First-principles data

According to PET-OMAD-S (machine-learned potential), TiSe (titanium(II) selenide) (P-6m2, No. 187) has a volume of 16.5 Å³/atom. When TiSe (P63/mmc) is measured, the volume is 17.06 Å³/atom (diffraction).

At the PET-OMat-S (machine-learned potential) level, PbSiC (P-3m1, No. 164) (remark: without LO-TO splitting) shows a highest zone-center phonon of 1427 cm-1.

According to r2SCAN meta-GGA, Rb4HCl3 (Pm-3m, No. 221) has a bulk modulus of 16 GPa.

According to DFT-LDA, scheelite-type BaWO4 (I41/a) has a volume of 15.8 Å³/atom.

According to optB86b-vdW, Co3IrGeSi3 (R3, No. 146) (remark: doubtful: it includes the strain energy of another functional's geometry) has a formation energy of -0.47 eV/atom.

At the r2SCAN-L level, Ag2MnPbSe4 (I-42m, No. 121) shows a magnetic moment of 0.48 μB/atom.

According to optPBE-vdW, Ti2TaSn (Cmcm, No. 63) has a density of states within about 0.2 eV of the Fermi level of 0.899 states/eV per atom.

According to r2SCAN meta-GGA, Y2O2Se (yttrium oxyselenide) (P-3m1, No. 164) has a computed band gap of 2.56 eV.

According to PET-OMat-S (machine-learned potential), B2PAs (Pmc2_1, No. 26) (+1.2% biaxial strain in the (001) plane) has a volume of 13.1 Å³/atom.

According to AM05, Mg2Zn3Al (R-3m, No. 166) (+0.8% biaxial strain in the (0001) plane) has a density of states within about 0.2 eV of the Fermi level of 0.327 states/eV per atom.

At the r2SCAN meta-GGA level, HgPb3Se3Te (R3m, No. 160) (at 8 GPa) shows a lowest optical phonon at the zone centre (negative if imaginary) of 26.02 cm⁻¹.

At the HSE06 hybrid DFT level, Cu2HgO4 (I4_1/amd, No. 141) (on the lattice of Cu2ZnO4) shows a computed band gap of 1.68 eV.

At the evGW0@r2SCAN level, orthorhombic divanadium pentoxide (Pmmn, No. 59) (+4.5% uniaxial strain along [010], other dimensions held) shows a computed smallest direct gap of 4.337 eV. In experiments on unstrained V2O5 (Pmmn), the smallest direct gap is 2.3 eV (powder, diffuse reflectance).

According to PBEsol+D3(BJ), body-centered tetragonal indium metal (-1% uniaxial strain along [001]) has a computed band gap of 0.00 eV. Experimentally, unstrained In (I4/mmm) has a band gap of 0 eV (a metal, no gap).

At the r2SCAN meta-GGA level, Sr3SbBr3 (Pm-3m, No. 221) shows a volume of 38.0 Å³/atom.

At the DFT (PBEsol) level, Nb2Ni (I4/mcm) (+1.6% biaxial strain in the (100) plane) (remark: without LO-TO splitting) shows a highest zone-center phonon of 293 cm-1.

At the r2SCAN meta-GGA level, Si2Ge3C (Imm2, No. 44) (at 10 GPa) shows a volume of 16.5 Å³/atom.

According to r2SCAN meta-GGA, Ni2PdSn (Cmcm, No. 63) has a volume of 13.7 Å³/atom.

At the RS-DDH level, MgGeN2 (I-42d) (at 9 GPa) shows a computed band gap of 4.67 eV. Measurements on MgGeN2 (Pna21) find a band gap of 4.28 eV (film, optical transmittance).

According to r2SCAN meta-GGA, GaAlB2N4 (R3m, No. 160) (-1% biaxial strain in the (0001) plane) has a strain normal to the (0001) plane of 0.303 %.

According to rSCAN, K3H2Br (P-3m1, No. 164) (remark: doubtful) has a hole mass (harmonic mean over directions) of 4.556 m_e.

According to DFT (PBEsol), Cs2CdO2 (I4/mmm, No. 139) has an electron effective mass of 0.64 m_e.

At the r2SCAN meta-GGA level, HfNb5Pd2 (Immm, No. 71) shows a volume of 17.5 Å³/atom.

According to optB88-vdW, Tl2HfBr6 (thallium hafnium bromide) (C2/m, No. 12) has a computed band gap of 2.92 eV.

According to r2SCAN meta-GGA, Ca4Se2BrCl3 (Cm, No. 8) has a lowest optical phonon at the zone centre (negative if imaginary) of 72.78 cm⁻¹, a mean electronic relative permittivity of 3.386 and a long-wavelength refractive index (mean over directions) of 1.840.

According to HSE06 hybrid DFT, SrLaSbS (R3m) (on the lattice of SrLaAsS) has a computed band gap of 0.26 eV.

At the DFT (PBEsol) level, Sc2SnO5 (Cmc2_1, No. 36) shows a lowest optical phonon at the zone centre (negative if imaginary) of -125.2 cm⁻¹, a mean electronic relative permittivity of 5.035 and a long-wavelength refractive index (mean over directions) of 2.244.

At the DFT (PBEsol) level, YNiB2 (Amm2) (on the lattice of YNiC2) shows a lowest optical phonon at the zone centre (negative if imaginary) of 164.7 cm⁻¹.

At the HISS level, TaNb2P3 (Imm2) shows a volume of 15.5 Å³/atom.

At the DFT (PBEsol) level, SrNiCu2 (R-3m) shows a resistivity times mean free path, ρλ (mean over directions) of 13.94 10⁻¹⁶ Ω m², a resistivity times mean free path, ρλ (in the basal plane) of 11.35 10⁻¹⁶ Ω m², a resistivity times mean free path, ρλ (along c) of 25.71 10⁻¹⁶ Ω m², a Poisson's ratio (Hill average) of 0.303, a longitudinal speed of sound in a polycrystal of 4.277 km/s and a transverse speed of sound in a polycrystal of 2.272 km/s.

At the HISS level, MgRuGa (Pmmm, No. 47) shows a transverse speed of sound in a polycrystal of 3.145 km/s and an elastic Debye temperature of 400.0 K.

According to optB86b-vdW, CdSn2As2 (R-3m) has a formation energy of -0.08 eV/atom.